{"compound": "ordered Ba0.25Sr0.75Se0.25Te0.75", "space_group": "Amm2", "system": "+2% biaxial strain in the (010) plane, other dimensions held", "method": "DFT (r2SCAN)", "reciprocal of the direction-averaged inverse hole effective mass [mₑ]": 0.456, "elastic strain energy [meV atom⁻¹]": 8.107, "mean in-plane stress σ_∥ (positive = tensile) [GPa]": 1.675}
{"compound": "AgAuK2P2Rb2", "space_group": "Pm", "system": "+1.5% biaxial strain in the (010) plane", "method": "MACE-MPA-0 (machine-learned potential)", "elastic strain energy [meV atom⁻¹]": 1.484, "mean in-plane stress σ_∥ (positive = tensile) [GPa]": 0.513}
{"compound": "NiSbY", "space_group": "F-43m", "method": "PET-MAD-S 1.6 (machine-learned potential)", "cell volume per atom [A^3/atom]": 21.1, "measured": "volume 20.96 Å³/atom (diffraction)"}
{"compound": "GeS3Sr2", "space_group": "C2/c", "method": "DFT (PBEsol)", "conduction-band effective mass [mₑ]": 0.56}
{"compound": "N3WY", "space_group": "C2/m", "method": "mBJ", "calculated VBM–CBM gap [eV]": 1.35}
{"compound": "Cd5STe5Zn", "space_group": "Pmm2", "method": "Stillinger-Weber (force field)", "compression modulus [GPa]": 47}
{"compound": "Cu3LiTe4Zr", "space_group": "P-43m", "method": "AM05", "compression modulus [GPa]": 39}
{"compound": "Ge2Ir2U", "space_group": "I4/mmm", "system": "+2% biaxial strain in the (001) plane", "method": "hybrid DFT (HSE06)", "remark": "not the ground state", "calculated VBM–CBM gap [eV]": 0.00}